DFT results

| Compound | Symmetry | System | experiment | Method | Calculated band gap [eV] |
|---|---|---|---|---|---|
| Fe2MnSi | Fm-3m, No. 225 | -2% uniaxial strain along [111] | - | LDA | 0.0 |
| Bi2Sb2Se3STe2 | Pm, No. 6 | - | - | GGA-PBE | 0.5 |
| PbPS3 | P2_1/c, No. 14 | - | band gap 2.46 eV (monoclinic) | LDA | 2.0 |
| MoZrN2 | R-3m, No. 166 | - | - | GGA-PBE | 0.0 |
| Zr3Hf2O10 | I4/mmm, No. 139 | +1% biaxial strain in the (001) plane | - | GGA-PBEsol | 3.2 |
| Ga3P2As | P3m1 | +1.6% biaxial strain in the (0001) plane | - | HSE06@PBE | 1.7 |
| YKS2 | R-3m, No. 166 | +1.5% uniaxial strain along [11-20] | YKS2 (R-3m): band gap 4.01 eV (doped, band edge in photoluminescence excitation) | GGA-PBEsol | 2.2 |
| Pd3Ni | C2/c | - | - | LDA | 0.0 |
| W3Nb2C2N3 | P-6m2, No. 187 | -1% biaxial strain in the (0001) plane | - | r²SCAN | 0.0 |
| Al2Zn2K | I4/mmm, No. 139 | - | - | r²SCAN+D3(BJ) | 0.0 |
| Ti2LaKO6 | P4/mmm, No. 123 | - | - | r²SCAN | 2.4 |
| Ga4In2Sb3As3 | P3m1, No. 156 | - | - | PBE+D2 | 0.0 |